Simulation summary

With GFN1-xTB (tight binding), we obtain for monoclinic AlGa<sub>2</sub>InP<sub>4</sub> (Pm) a volume per atom of 23 Å³/atom.
Calculations on orthorhombic Cu<sub>4</sub>In<sub>3</sub>Sn (Pmm2) (-1% strain applied along the [100] axis) with DFT-PBE yield a volume per atom of 18 Å³/atom.
Calculations on O<sub>2</sub>Ti(B) (C2/m) with GFN1-xTB (tight binding) yield a volume per atom of 11 Å³/atom. Experimentally, TiO2 (P42/mnm) has a volume of 10.39 Å³/atom (300 K, diffraction).
With revPBE, we obtain for zinc blende BiGa (-3% biaxial strain parallel to (110)) a volume per atom of 33 Å³/atom.
With SevenNet-l3i5 (machine-learned potential), we obtain for trigonal C<sub>2</sub>N<sub>2</sub>Nb<sub>3</sub>Zr (P-3m1) (P-3m1 atomic arrangement with 25% mixed pairs) a volume per atom of 12 Å³/atom.
With CHGNet 0.3.0 (machine-learned potential), we obtain for trigonal AlBaGeH (P3m1) (-2.25% strain applied along the [0001] axis) a volume per atom of 22 Å³/atom. When unstrained AlBaGeH (P3m1) is measured, the volume is 21.32 Å³/atom (300 K, diffraction).
With DFT-PBE, we obtain for rock-salt KCl (Fm-3m) a volume per atom of 32 Å³/atom. As measured, it has a volume of 30.94 Å³/atom (diffraction).
With TPSS, we obtain for monoclinic CoPt<sub>3</sub>Si<sub>4</sub> (P2<sub>1</sub>/m) a volume per atom of 14 Å³/atom.
With r2SCAN+rVV10, we obtain for ZrNi3 (Pm-3m) a volume per atom of 13 Å³/atom. In experiments on ZrNi3 (P63/mmc), the volume is 13.27 Å³/atom (diffraction).
With DFT-PBEsol, we obtain for orthorhombic NiSi<sub>2</sub>Zr (Pmc2<sub>1</sub>) (+0.5% biaxial strain parallel to (100)) a volume per atom of 15 Å³/atom.
With DFT-PBE, we obtain for hexagonal Al<sub>2</sub>Ta (P6/mmm) a volume per atom of 16 Å³/atom.
Calculations on monoclinic ordered Ge<sub>0.5</sub>Sn<sub>0.5</sub>O<sub>2</sub> (P2<sub>1</sub>/c) (+1.6% biaxial strain parallel to (001)) with DFT-r2SCAN yield a volume per atom of 11 Å³/atom.